DFT results

ZrSnSe4 in P2/m, (100) biaxial strain, ε = -3% / LDA / calculated VBM–CBM gap 0.00 eV
trigonal caesium antimony bromide in P-3m1, +2% [1-100] uniaxial strain / r²SCAN / minimum optical phonon frequency ω_min at the Γ point (imaginary modes negative) 16.63 cm-1
La2Al3In in Pmm2 / PET-OMAD-S (machine-learned potential) / V/N 24.2 Å^3/atom
CdSnSeTe in P-6m2 / r2SCAN+D3(BJ) / a-axis length 4.423 Å / c lattice constant 17.07 Å / crystal density 5.026 g/cc / mean distance to the closest neighbouring atom 2.768 Å
ordered GaTe0.25Se0.5S0.25 in Cm, (001) biaxial strain, ε = +2.4% / LDA / calculated direct band gap 0.770 eV
YSc4N5 in C2/m / LDA / calculated VBM–CBM gap 0.00 eV
lead metastannate in Amm2, +2.25% (010) biaxial strain, out-of-plane dimension fixed / HSE06 / calculated VBM–CBM gap 1.85 eV; vs lab value: unstrained PbSnO3 (Fd-3m): band gap 2.8 eV (powder, UV-vis diffuse reflectance)
Cu5Zn in P-3m1, +1.2% biaxial strain in the (11-20) plane / PBE / electronic density of states near the Fermi level (within about 0.2 eV) 0.286 states/eV per atom
wurtzite Si0.5Ge0.5, (0001) biaxial strain, ε = +3% / PBE0 / calculated VBM–CBM gap 1.25 eV; vs lab value: Si0.5Ge0.5 (alloy, amorphous): optical gap 1.43 eV (film, hydrogenated a-Si,Ge:H, about 50 at.% Ge, magnetron sputtered, Tauc plot)
spinel trihafnium tetranitride / PBE / minimum optical phonon frequency ω_min at the Γ point (imaginary modes negative) 66.26 cm-1 / ne − no 0.000
NbAsI in P3m1 / LDA / V/N 23.0 Å^3/atom
Sc5GaN6 in P4/mmm, lattice fixed to that of Sc5InN6 / PET-OMat-S+D3(BJ) (machine-learned potential) / minimum optical phonon frequency ω_min at the Γ point (imaginary modes negative) -88.46 cm-1